DFT results

cubic perovskite strontium ferrate(IV) [Pm-3m, No. 221], antiferromagnetic order between adjacent (001) planes | PBEsol | atomic volume 11.0 Å³/atom
CaH2 [Fm-3m], at 4.5 GPa | vdW-DF-C09 | atomic volume 11.9 Å³/atom; vs observed: CaH2 (Pnma) at ambient pressure: volume = 11.98 Å³/atom (diffraction)
TiTaN2 [Imm2, No. 44], Imm2-ordered, unlike-pair fraction 75% | PBE | atomic volume 10.4 Å³/atom
indium monoiodide [Cmcm, No. 63] | PBE | atomic volume 39.2 Å³/atom; vs observed: volume = 37.20 Å³/atom (diffraction)
Ni5Pt2IrSi8 [Pm, No. 6], ε_biax = +1.2% in the (001) plane | r2SCAN+rVV10 | atomic volume 13.1 Å³/atom
CrAsPO7 [P21, No. 4] | PBE+U | atomic volume 13.7 Å³/atom
InGa5N6 [P3m1, No. 156] | PBEsol | atomic volume 12.0 Å³/atom
AlInGa2Sb4 [P-4m2] | AM05 | atomic volume 30.7 Å³/atom